Computed values

Q: What does GGA-PBEsol give for a (111) slab of cubic EuF₂ (europium difluoride) [#225] (slab thickness = 13.3 Å)?
A: The nearest-neighbor distance averaged over all atoms is 2.464 Å, the vertical distance between the film's topmost and bottommost nuclei is 11.50 Å and the smallest interatomic separation is 2.452 Å.

Q: What does SCAN give for a two-dimensional structure of NbSnPtSe₂S₄ (remark: doubtful)?
A: The electronic density of states near the Fermi level (within about 0.4 eV) is 0.354 states/eV per atom.

Experiment gives ZrO2 (P21/c) a band gap of 5.5 eV.
Task: estimate the SCAN result for monoclinic zirconium oxide [#14].
Answer: calculated largest E_g near the Fermi energy 4.093 eV and calculated highest occupied to lowest unoccupied eigenvalue gap 4.093 eV

In experiments on TiSe2 (P-3m1), a = 3.533 Å.
Task: estimate the r²SCAN+D3(BJ) result for 1T-titanium(IV) selenide [#164].
Answer: cell length a 3.536 Å and cell parameter along the c axis 6.040 Å

Task: estimate the GGA-PBEsol result for cubic Zn₃Pb [#221].
Answer: crystal density 8.898 g/cm3, nearest-neighbor distance averaged over all atoms 2.986 Å, cell length a 4.222 Å, mean Pb–neighbor distance (12 nearest neighbors) 2.986 Å and mean Zn–neighbor distance (12 nearest neighbors) 2.986 Å

When SnO2 (Pbcn) is measured, the band gap is 3.74 eV (film, optical transmission).
Task: estimate the HSE06@PBE result for scrutinyite-type stannic oxide.
Answer: calculated E_gap 3.13 eV

Task: estimate the HSE06@PBE result for GaAl2P3 [P3m1].
Answer: calculated direct band gap 2.980 eV

Task: estimate the GGA-PBE result for a sheet of InSbTe3 (remark: doubtful).
Answer: EA 4.87 eV